r2SCAN linear response run on rhombohedral RhFe₁₂ in R3̄, #148, transition: Curie finished: MFA Curie temperature from linear-response Jij = 2201 K, paramagnetic Curie temperature θp from linear-response theory = 2195 K, spin-wave bandwidth (linear response) = 639 meV, spin wave stiffness coefficient calculated by the linear-response method = 492 meV Å²
r2SCAN+rVV10 run on monoclinic Al₂Zn₃Te₆ in C2, #5 finished: bulk modulus K = 41 GPa
PBEsol run on Cr3Ge in Pm-3n finished: bulk modulus K = 253 GPa
r2SCAN+rVV10 run on rhombohedral Bi₂Sr₃Te₂S₄ in R3̄m, #166 finished: shear elastic modulus = 23 GPa, E = 58 GPa
r2SCAN+rVV10 run on kutnahorite (CaMnC₂O₆) finished: formation energy per atom = -2.13 eV atom⁻¹
r²SCAN run on cubic Ru₂NbSc in Fm3̄m, #225, (331) slab finished: E_surf = 2.62 J m⁻²
r²SCAN run on tetragonal Ni₂Nd₅Sb in I4/mcm, #140, (112) slab, nonmagnetic calculation finished: E_surf = 0.90 J m⁻²
r²SCAN run on orthorhombic NiGe in Pnma, #62 finished: atomic volume = 13.3 A^3/atom; vs measured: volume = 13.40 Å³/atom (diffraction)
r²SCAN run on V2Cr2C3 in Cmcm finished: shear elastic modulus = 156 GPa, E = 383 GPa
G0W0 from r2SCAN (with r2SCAN's spin-orbit coupling added) run on cubic ordered Cd₀.₂₅Zn₀.₇₅Te in P4̄3m, #215 finished: computed Eg^dir (G0W0+SOC) = 2.01 eV, computed energy difference between the lowest direct and fundamental quasiparticle gaps (G₀W₀ including spin–orbit coupling) = 0.00 eV
r²SCAN run on tetragonal Ir₂Zr₂Ca in I4/mmm, #139 finished: formation energy per atom = -0.61 eV atom⁻¹
r2SCAN+rVV10 run on monoclinic Al₂SeS₂ in Cc, #9 finished: formation energy per atom = -1.15 eV atom⁻¹
r²SCAN run on TaVGeC in P-3m1 finished: density = 10.12 g cm⁻³, decomposition energy ΔEd (compound minus competing phases) = 38 meV/atom, cohesive energy Ec = 6.54 eV atom⁻¹, density of states at the Fermi energy = 0.49 per eV per atom
r²SCAN run on monoclinic RuMgO₄ in P2/c, #13 finished: largest atom-resolved magnetic moment = 0.82 Bohr magnetons, μ0M = 0.00 T, energy of the lowest non-ferromagnetic order relative to the ferromagnetic state = -55 meV per magnetic atom
the study of adsorption in HSE06 (starting from r2SCAN's structures) run on Ag2MgSiSeS3 in Cm, (010) surface finished: CO adsorption energy (HSE06) = -0.44 eV
r2SCAN+rVV10 run on Ba7HfN6 in Pbcn finished: formation energy per atom = -0.94 eV atom⁻¹
PBEsol run on tetragonal GaRu₄Zr₃ in P4/mmm, #123 finished: bulk modulus K = 205 GPa
r2SCAN+D4 run on rhombohedral Th₂GeI₂ in R3̄m, #166, (0001) slab finished: E_surf = 0.09 J m⁻²
the study of a defect (r2SCAN+rVV10, against HSE06's band edges) run on ZnTe in P6422, interstitial Pd finished: defect formation energy E_f (EF at midgap, most favorable chemical potentials) = 0.87 eV, formation energy of the interstitial with the Fermi level at midgap, referenced to the pure element = 0.24 eV
r²SCAN run on Ag3AsS4 in Pmn21 finished: formation energy per atom = -0.15 eV atom⁻¹
r²SCAN run on MnP-type RhSi, (010) slab finished: E_surf = 1.88 J m⁻²
r2SCAN+rVV10 run on B2 ScPt in Pm-3m finished: bulk modulus K = 156 GPa
HSE06 run on tetragonal BeCaSe₂ in I4̄2d, #122 finished: magnetic moment = 0.00 μB per atom
r²SCAN run on tetragonal In₂BeSiN₄ in I4̄2m, #121 finished: density = 5.75 g cm⁻³, decomposition energy ΔEd (compound minus competing phases) = 196 meV/atom, cohesive energy Ec = 4.61 eV atom⁻¹